DFT results

According to HSE, double perovskite Sr2MgWO6 (#87) has a calculated energy band gap of 4.56 eV. Measurements on Sr2MgWO6 (I4/m) find an optical gap of 3.6 eV (onset of absorption, approximate).
At the HSE level, tetragonal PtSe (#131) shows a calculated energy band gap of 0.93 eV.
At the r²SCAN level, orthorhombic Sr2ScO3 (#71) shows a calculated energy band gap of 0.00 eV.
According to DD-RSH-CAM with spin-orbit coupling, trigonal SrMg2Sb2 (#164) has a calculated energy band gap of 1.39 eV.
At the r2SCAN+rVV10 level, tetragonal SrGeN (#129) shows a calculated energy band gap of 0.00 eV.
At the optB86b-vdW level, RbLiO (Pnma) shows a calculated energy band gap of 2.49 eV.
At the HSE level, orthorhombic MgZn2O3 (#36) shows a calculated energy band gap of 3.43 eV. Measurements on MgZn2O3 (alloy, P63mc) find a band gap of 3.99 eV (film, optical transmission).
At the HSE level, rhombohedral C60 polymer (C) shows a calculated energy band gap of 1.32 eV. Measurements on C (diamond, Fd-3m) find a band gap of 5.5 eV (298 K).